Calculated properties

NbAs2 (C2/m), started as C2 by PET-OMat-S (machine-learned potential) -> volume per atom 18.6 Å³ per atom; vs measured: volume 18.01 Å³/atom (295 K, diffraction)
HfTa2C2Si (P-3m1) by vdW-DF-cx -> volume per atom 13.4 Å³ per atom
GaAlN2 (P4/mmm) by GGA-PBEsol -> volume per atom 8.9 Å³ per atom
Au3Ge (Fm-3m) by PET-OMat-S (machine-learned potential) -> volume per atom 18.2 Å³ per atom
SnZrPb2O6 (Amm2, orthorhombic) by GGA-PBEsol -> volume per atom 14.1 Å³ per atom
ordered Sb2Se1.5Te1.5 (C2, monoclinic) by GGA-PBEsol -> volume per atom 29.2 Å³ per atom
antiperovskite InLa3C by GGA-PBE -> volume per atom 29.2 Å³ per atom
NiSi2 (Fm-3m) by r²SCAN -> volume per atom 13.0 Å³ per atom; vs measured: volume 13.17 Å³/atom (diffraction)
GaBN2 (P3m1, trigonal) by MACE-MPA-0 (machine-learned potential) -> volume per atom 8.7 Å³ per atom
Ti2GaAgO6 (P4/mmm, tetragonal) by GGA-PBEsol -> volume per atom 11.1 Å³ per atom
pyrochlore Lu2Ti2O7 (Fd-3m), -3% biaxial strain in the (001) plane by GGA-PBE -> volume per atom 11.2 Å³ per atom
ordered HfSn0.5Ge0.5O4 (Immm, orthorhombic), -2.4% biaxial strain in the (001) plane by GGA-PBE -> volume per atom 11.5 Å³ per atom
palladium by r²SCAN -> volume per atom 15.0 Å³ per atom; vs measured: volume 14.71 Å³/atom (diffraction)
Co3Ge2Se2 (R-3m) by PET-OMat-S (machine-learned potential) -> volume per atom 15.1 Å³ per atom
ordered In0.25Ga0.75As0.75Sb0.25 (Cm, monoclinic), +3% uniaxial strain along [001] by DFT-LDA -> volume per atom 25.6 Å³ per atom
AuIrTi6 (Pm-3, cubic) by PET-MAD-S 1.6 (machine-learned potential) -> volume per atom 16.1 Å³ per atom
NiCoHfSi2 (I-4m2, tetragonal) by PET-OMat-S (machine-learned potential) -> volume per atom 13.4 Å³ per atom
KAg2PS4 (I-42m) by PET-MAD-S 1.6 (machine-learned potential) -> volume per atom 22.7 Å³ per atom; vs measured: volume 22.56 Å³/atom (diffraction)
α-trisilicon tetranitride (P31c, trigonal), -3.6% biaxial strain in the (0001) plane by GGA-PBEsol -> volume per atom 10.0 Å³ per atom; vs measured: unstrained Si3N4 (P31c): volume 10.49 Å³/atom (diffraction)
GaPSe4 (I-4, tetragonal), -3.6% biaxial strain in the (001) plane by RPBE -> volume per atom 29.3 Å³ per atom
Al2ScYN4 (Cmmm, orthorhombic), at 4 GPa by PET-MAD-S 1.6 (machine-learned potential) -> volume per atom 10.8 Å³ per atom
Co3Cu2 (C2/m) by GGA-PBEsol -> volume per atom 10.9 Å³ per atom
ordered Mg0.25Zn0.75O (Cm, monoclinic), +4.5% biaxial strain in the (001) plane by CHGNet 0.3.0+D3(BJ) (machine-learned potential) -> volume per atom 12.4 Å³ per atom
Al2GaIn3Sb6 (Cm, monoclinic), -1.2% uniaxial strain along [100] by GGA-PBEsol -> volume per atom 31.6 Å³ per atom